formula & symmetry & system & theory & remark & result & measured \\
\hline
A15 Mo3Pt & Pm-3n & - & EAM (force field) & - & average volume per atom 16.0 Å3/atom & volume 15.50 Å³/atom (diffraction) \\
yttrium hexaboride (YB$_6$) & Pm$\bar{3}$m & (111) surface plane, 9.3 Å slab & PET-OMat-S (machine-learned potential) & - & γ$_{surf}$ 1.43 J/m^2 & - \\
Li2SiO3 & Cmc21 & (110) surface, 4.7 Å film & PBEsol & - & calculated bandgap energy 3.93 eV & - \\
diantimony trisulfide (Sb$_2$S$_3$) & C2/m & two-dimensional crystal, 1-layer & PBE+D3(BJ) & - & average nearest-neighbor distance 2.503 Å; thickness t measured between outermost atomic centres 6.649 Å; a-axis length 3.787 Å; lattice parameter b 13.92 Å & - \\
GeSSe & P3m1 & two-dimensional crystal, 2 ML & PBEsol+D3(BJ) & doubtful & electron work function 5.99 eV & - \\
PbZrBr$_6$ & P312 & - & SevenNet-0+D3(BJ) (machine-learned potential) & - & average volume per atom 33.7 Å3/atom & - \\
SnPt2S6 & - & As substituting for S (next to 1 Pt and 2 Sn) in a sheet, 1 in 18 & r²SCAN & doubtful & calculated widest gap in the density of states around E$_F$ 0.731 eV; calculated E$_{gap}$ (HOMO-LUMO) 0.164 eV & - \\
ordered Mg$_{0.5}$Cd$_{0.5}$S(11$\bar{2}$0) surface & P3m1 & 8.2 Å slab & LAK & doubtful: it includes the strain energy of another functional's geometry & γ$_{surf}$ 0.57 J/m^2 & - \\
ordered Hf$_{0.75}$Ti$_{0.25}$N & Pm$\bar{3}$m & - & PBE & - & density of electronic states g(E) within roughly 0.4 eV on either side of the Fermi level 0.377 states/eV per atom & - \\
In$_3$PAs$_2$ & I$\bar{4}$m2 & -1.5% biaxial strain in the (001) plane & PBEsol & - & a-axis length 4.198 Å; cell parameter along the c axis 18.25 Å & - \\
MnCrAl$_2$O$_4$Cl$_4$ & Fmm2 & two-dimensional crystal, 1-layer & HSE06 & doubtful & IP 7.93 eV & - \\
tetragonal bismuth(III) oxychloride & - & - & PBE+D3(BJ) & - & calculated bandgap energy 2.65 eV & band gap 3.4 eV (optical gap) \\
ordered Hf$_{0.5}$Zr$_{0.5}$O$_2$ & P2$_1$/c & neutral $\mathrm{Zr_{Hf}}$, 36-atom cell, μ$_i$ = μ$_i$(pure element) & MACE-MPA-0 (machine-learned potential) & - & energy of formation 0.70 eV & - \\
nickel monoaluminide (NiAl) & - & (110) surface slab, thickness: approx. 12 Å & LDA & - & density of electronic states g(E) within roughly 0.2 eV on either side of the Fermi level 0.471 states/eV per atom & - \\
ε-FeSi-type nickel monosilicide(110) surface & - & 9.6 Å slab & PBE & - & density of electronic states g(E) within roughly 0.2 eV on either side of the Fermi level 0.433 states/eV per atom & - \\
PdNiSi2 & Pmn21 & (010) surface, 16.0 Å film & LDA & - & γ$_{surf}$ 2.07 J/m^2 & - \\